| Formula | Symmetry | System | Method | Remark | Result | lab value |
|---|---|---|---|---|---|---|
| wurtzite gallium nitride | - | - | MACE-MPA-0 (machine-learned potential) | - | volume 11.7 A^3/atom | volume = 11.52 Å³/atom (diffraction) |
| ordered Zr$_{0.5}$Ti$_{0.5}$Cl$_4$ | P2, #3 | +0.5% isotropic strain within the (001) plane | PBE+D3(BJ) | doubtful | hole effective mass m$_h$* harmonically averaged over directions 2.013 m_0 | - |
| La$_4$CrGa$_6$Ge$_6$ (lanthanum chromium gallium germanide) | Im$\bar{3}$m, #229 | - | DFT (PBE) | - | net magnetization 0.10 μ_B/atom | - |
| PbMgS$_2$ (lead magnesium sulfide) | P$\bar{6}$m2, #187 | - | rVV10 | - | calculated energy band gap 0.00 eV | - |
| ordered NbSe$_{1.5}$Te$_{0.5}$ | P$\bar{6}$m2, #187 | P3m1 ordering, 15% unlike pairs | PBE+D3(BJ) | - | relative energy vs. the P3m1 ordering with 20% heteroatomic pairs 1.495 meV per atom | - |
| MgZn$_2$O$_3$ (magnesium zinc oxide) | P3m1, #156 | +1.5% isotropic strain within the (0001) plane | PBE+D3(BJ) | - | E(ε) − E(0) 3.933 meV per atom; ⟨σ$_∥$⟩ (tension positive) 3.587 GPa | - |
| ScTeCl | - | sheet, +1% biaxial strain in its plane | DFT (PBEsol) | - | E(ε) − E(0) 1.307 meV per atom; mean in-plane stress (σ$_{xx}$ + σ$_{yy}$)/2 (negative in compression) 0.516 N/m | - |
| GaBN$_2$ | Pmm2, #25 | - | rev-vdW-DF2 | - | volume 11.4 A^3/atom | - |
| nickel phosphorus trisulfide | C2/m, #12 | +1% strain along the [100] axis, no transverse cell relaxation | PBE+D3(BJ) | - | calculated energy band gap 0.43 eV | unstrained NiPS3 (monoclinic, C2/m): band gap = 1.6 eV (approximate) |
| wurtzite aluminum nitride | P6$_3$mc, #186 | -2.4% isotropic strain within the (10$\bar{1}$0) plane | GW (G0W0@PBE) | - | calculated energy band gap 5.81 eV | unstrained AlN (adamantine, P63mc): band gap = 6.2 eV (300 K) |
| lanthanum ferrite | P3m1, #156 | same cell size and shape as LaScO$_3$ | PW91+U | - | hole effective mass m$_h$* harmonically averaged over directions 1.721 m_0; maximum atom-resolved spin moment 4.251 μB | unstrained LaFeO3 (Pnma): ordered moment = 4.6 μB (for Fe) |
| Pb3S2Se | P-3m1 | - | DFT (PBEsol) | - | volume 26.6 A^3/atom | - |